Calculations on KCd2AlS4 (I-42m) with GGA-PBEsol yield a GH of 11.97 GPa, a Hill-averaged Young's modulus of 32.64 GPa, an elastic tensor component C11 of 91.25 GPa, an elastic tensor component C12 of 51.71 GPa and an elastic tensor component C13 of 40.09 GPa.
With PET-OMAD-S (machine-learned potential), we obtain for CuAl6Ge2 (No. 189) a GH of 24.31 GPa, a Hill-averaged Young's modulus of 66.05 GPa, an elastic tensor component C11 of 113.5 GPa, an elastic tensor component C12 of 79.24 GPa, an elastic tensor component C13 of 48.79 GPa and an elastic tensor component C33 of 122.3 GPa.
Calculations on Cs2AuCl (R-3m) with GGA-PBEsol yield a GH of 5.55 GPa, a Hill-averaged Young's modulus of 14.46 GPa, an elastic tensor component C11 of 19.02 GPa, an elastic tensor component C12 of 6.85 GPa and an elastic tensor component C13 of 10.35 GPa.
With LDA, we obtain for CsK3AuCl3 (No. 221) a GH of 8.68 GPa, a Hill-averaged Young's modulus of 22.78 GPa, an elastic tensor component C11 of 49.19 GPa, an elastic tensor component C12 of 5.71 GPa, an elastic tensor component C44 of 4.17 GPa and a highest Γ-point phonon frequency of the simulation cell of 179.6 cm^-1.
With PET-MAD-S 1.6 (machine-learned potential), we obtain for ZrWN2 (P-6) a GH of 151.1 GPa, a Hill-averaged Young's modulus of 384.7 GPa, an elastic tensor component C11 of 448.6 GPa, an elastic tensor component C12 of 203.1 GPa, an elastic tensor component C13 of 171.4 GPa and an elastic tensor component C33 of 558.4 GPa.
Calculations on Ga2InN2Sb (No. 8) with PET-OMat-S (machine-learned potential) yield a GH of 41.35 GPa, a Hill-averaged Young's modulus of 107.5 GPa, a VRH Poisson's ratio of 0.299, a polycrystalline longitudinal sound velocity of 4.791 km s⁻¹, an isotropic aggregate VS of 2.564 km s⁻¹ and a Debye temperature (elastic) of 326.7 K.
Calculations on PbSiS2Se2 (No. 5) with PET-OMat-S (machine-learned potential) yield a GH of 6.60 GPa, a Hill-averaged Young's modulus of 16.45 GPa, a VRH Poisson's ratio of 0.247, a polycrystalline longitudinal sound velocity of 2.190 km s⁻¹, an isotropic aggregate VS of 1.270 km s⁻¹ and a Debye temperature (elastic) of 133.6 K.
With PET-OMat-S+D3(BJ) (machine-learned potential), we obtain for AlAsO4 (No. 109) a GH of 107.3 GPa, a Hill-averaged Young's modulus of 274.9 GPa, a ΔE (vs. I-4 phase) of -59.00 meV atom⁻¹, a VRH Poisson's ratio of 0.281, a polycrystalline longitudinal sound velocity of 8.391 km s⁻¹ and an isotropic aggregate VS of 4.630 km s⁻¹.
Calculations on Sn6As5P (No. 8) with rVV10 yield a GH of 19.60 GPa, a Hill-averaged Young's modulus of 49.15 GPa, a highest Γ-point phonon frequency of the simulation cell of 268.6 cm^-1, an excess enthalpy over a mechanical mixture of C2/m SnP and C2/m SnAs of 2.349 meV atom⁻¹ and a VRH Poisson's ratio of 0.254.
Experimentally, PbF2 (fluorite, Fm-3m) has a shear modulus of 22.97 GPa (300 K, Hill average of single-crystal elastic constants, ultrasonic pulse), a Poisson's ratio of 0.333 (300 K, Hill average of single-crystal elastic constants, ultrasonic pulse) and a longitudinal speed of sound of 3.431 km/s (300 K, Hill average of single-crystal elastic constants, ultrasonic pulse). Experimentally, PbF2 (β, Fm-3m) has a Young's modulus of 60.6 GPa. With GGA-PBEsol, we obtain for α-PbF2 a GH of 15.62 GPa, a Hill-averaged Young's modulus of 42.55 GPa, a total energy relative to the CaF₂-type structure of 12.81 meV atom⁻¹, a VRH Poisson's ratio of 0.362 and a polycrystalline longitudinal sound velocity of 2.892 km s⁻¹.
With MACE-MPA-0 (machine-learned potential), we obtain for Y3NiAg2 (P4/mmm) a GH of 26.97 GPa, a Hill-averaged Young's modulus of 71.31 GPa, an elastic tensor component C11 of 105.7 GPa, an elastic tensor component C12 of 44.39 GPa, an elastic tensor component C13 of 50.57 GPa and an elastic tensor component C33 of 97.91 GPa.
With PET-OMAD-S (machine-learned potential), we obtain for CdAl4Sb4Te (R3m) a GH of 26.30 GPa, a Hill-averaged Young's modulus of 67.07 GPa, an elastic tensor component C11 of 89.64 GPa, an elastic tensor component C12 of 31.52 GPa, an elastic tensor component C13 of 27.55 GPa and an elastic tensor component C33 of 94.86 GPa.
Calculations on PtAg2Cu3 (P2/m) with SevenNet-l3i5 (machine-learned potential) yield a GH of 41.06 GPa, a Hill-averaged Young's modulus of 112.5 GPa, a VRH Poisson's ratio of 0.371, a polycrystalline longitudinal sound velocity of 4.174 km s⁻¹, an isotropic aggregate VS of 1.893 km s⁻¹ and a Debye temperature (elastic) of 260.4 K.
Calculations on MgZrO3 (R3c) with GGA-PBEsol yield a GH of 83.87 GPa, a Hill-averaged Young's modulus of 213.8 GPa, an elastic tensor component C11 of 289.5 GPa, an elastic tensor component C12 of 126.7 GPa and an elastic tensor component C13 of 93.62 GPa.
With rVV10, we obtain for B2BrI5 (Pm) a GH of 5.53 GPa, a Hill-averaged Young's modulus of 14.00 GPa and a VRH Poisson's ratio of 0.266.
With GGA-PBEsol, we obtain for tolovkite (IrSbS) a GH of 95.16 GPa, a Hill-averaged Young's modulus of 238.7 GPa, an elastic tensor component C11 of 324.2 GPa, an elastic tensor component C12 of 80.76 GPa and an elastic tensor component C44 of 80.65 GPa.
With PET-MAD-S 1.6 (machine-learned potential), we obtain for TiNbSiC (No. 186) a GH of 89.98 GPa, a Hill-averaged Young's modulus of 230.7 GPa, an elastic tensor component C11 of 266.3 GPa, an elastic tensor component C12 of 110.0 GPa, an elastic tensor component C13 of 150.8 GPa and an elastic tensor component C33 of 232.2 GPa.
With PET-OMat-S (machine-learned potential), we obtain for ZrCuNi3Ga (No. 160) a GH of 55.92 GPa, a Hill-averaged Young's modulus of 149.6 GPa, a highest Γ-point phonon frequency of the simulation cell of 368.6 cm^-1, a VRH Poisson's ratio of 0.338, a polycrystalline longitudinal sound velocity of 5.225 km s⁻¹ and an isotropic aggregate VS of 2.587 km s⁻¹.
Calculations on HfZrPt2S8 (C2/m) with rVV10 yield a GH of 29.56 GPa, a Hill-averaged Young's modulus of 72.87 GPa, a highest Γ-point phonon frequency of the simulation cell of 327.1 cm^-1, an excess enthalpy over a mechanical mixture of P-3m1 HfPtS4 and P-3m1 ZrPtS4 of 0.179 meV atom⁻¹ and a VRH Poisson's ratio of 0.233.
With GGA-PBEsol, we obtain for K3BiF6 (R3) a GH of 10.68 GPa, a Hill-averaged Young's modulus of 28.30 GPa, an elastic tensor component C11 of 50.18 GPa, an elastic tensor component C12 of 28.07 GPa, an elastic tensor component C13 of 19.20 GPa and an elastic tensor component C33 of 27.40 GPa.
Calculations on TaPdAl (No. 107) with PET-OMat-S (machine-learned potential) yield a GH of 77.11 GPa, a Hill-averaged Young's modulus of 201.0 GPa, an elastic tensor component C11 of 277.1 GPa, an elastic tensor component C12 of 103.4 GPa, an elastic tensor component C13 of 136.4 GPa and an elastic tensor component C33 of 229.6 GPa.
Calculations on MnNi7 (No. 225) with HSE06 (remark: doubtful: the run may have ended in a false, metastable or unconverged electronic or spin state) yield a GH of 12.30 GPa, a Hill-averaged Young's modulus of 35.99 GPa and an elastic tensor component C44 of 4.96 GPa.
Calculations on Be4Zn3CdSe8 (P1) with MACE-MPA-0 (machine-learned potential) yield a GH of 31.64 GPa, a Hill-averaged Young's modulus of 81.62 GPa, a highest Γ-point phonon frequency of the simulation cell of 499.3 cm^-1, an excess enthalpy over a mechanical mixture of Pna21 BeZnSe2 and Pna21 BeCdSe2 of 5.003 meV atom⁻¹, a VRH Poisson's ratio of 0.290 and a polycrystalline longitudinal sound velocity of 4.717 km s⁻¹.
Calculations on LaCu2P2 (No. 164) with PET-MAD-S 1.6 (machine-learned potential) yield a GH of 40.39 GPa, a Hill-averaged Young's modulus of 105.0 GPa, an elastic tensor component C11 of 149.9 GPa, an elastic tensor component C12 of 46.39 GPa, an elastic tensor component C13 of 56.60 GPa and an elastic tensor component C33 of 168.4 GPa.
With PET-MAD-S 1.6 (machine-learned potential), we obtain for MgSnF6 (No. 225) a GH of 40.32 GPa, a Hill-averaged Young's modulus of 103.7 GPa, an elastic tensor component C11 of 197.1 GPa, an elastic tensor component C12 of 22.60 GPa, an elastic tensor component C44 of 22.64 GPa and a VRH Poisson's ratio of 0.286.
With PET-OMat-S (machine-learned potential), we obtain for MgTiSe3 (No. 148) a GH of 24.16 GPa, a Hill-averaged Young's modulus of 63.36 GPa, an elastic tensor component C11 of 94.29 GPa, an elastic tensor component C12 of 41.66 GPa, an elastic tensor component C13 of 36.82 GPa and an elastic tensor component C33 of 85.21 GPa.
Calculations on MoCo6Ga (No. 123) with SevenNet-l3i5 (machine-learned potential) yield a GH of 78.82 GPa, a Hill-averaged Young's modulus of 207.2 GPa, an elastic tensor component C11 of 315.9 GPa, an elastic tensor component C12 of 64.33 GPa, an elastic tensor component C13 of 168.1 GPa and an elastic tensor component C33 of 248.6 GPa.
Calculations on Ti3Mo2 (No. 166) with SevenNet-0 (machine-learned potential) yield a GH of 30.10 GPa, a Hill-averaged Young's modulus of 85.36 GPa, an elastic tensor component C11 of 209.1 GPa, an elastic tensor component C12 of 154.2 GPa, an elastic tensor component C13 of 149.8 GPa and an elastic tensor component C33 of 232.5 GPa.
Calculations on SrCdO2 (R-3m) with PET-OMAD-S (machine-learned potential) yield a GH of 43.01 GPa, a Hill-averaged Young's modulus of 114.0 GPa, an elastic tensor component C11 of 177.5 GPa, an elastic tensor component C12 of 93.58 GPa, an elastic tensor component C13 of 67.39 GPa and an elastic tensor component C33 of 166.8 GPa.
In experiments on SrF2 (Fm-3m), the shear modulus is 35 GPa (298 K, ultrasonic pulse superposition), the Young's modulus is 88 GPa (298 K), the C11 is 128.2 GPa (fluorite, single crystal, 77 K, ultrasonic), the C12 is 43.05 GPa (fluorite, single crystal, 300 K, ultrasonic), the C44 is 31.7 GPa and the Poisson's ratio is 0.29 (cubic, polycrystal, 293 K). With GGA-PBEsol, we obtain for cubic SrF2 (No. 225) (started as Pnma) a GH of 34.58 GPa, a Hill-averaged Young's modulus of 89.71 GPa, an elastic tensor component C11 of 125.9 GPa, an elastic tensor component C12 of 47.76 GPa, an elastic tensor component C44 of 32.06 GPa and a VRH Poisson's ratio of 0.297.
Calculations on MgAl2HfO6 (No. 146) with GGA-PBEsol yield a GH of 102.5 GPa, a Hill-averaged Young's modulus of 259.9 GPa, an elastic tensor component C11 of 370.5 GPa, an elastic tensor component C12 of 163.4 GPa and an elastic tensor component C13 of 95.16 GPa.
Calculations on Ti2TaSn (No. 63) with MACE-MPA-0 (machine-learned potential) yield a GH of 63.24 GPa, a Hill-averaged Young's modulus of 165.6 GPa, a VRH Poisson's ratio of 0.309, a polycrystalline longitudinal sound velocity of 5.001 km s⁻¹, an isotropic aggregate VS of 2.630 km s⁻¹ and a Debye temperature (elastic) of 334.4 K.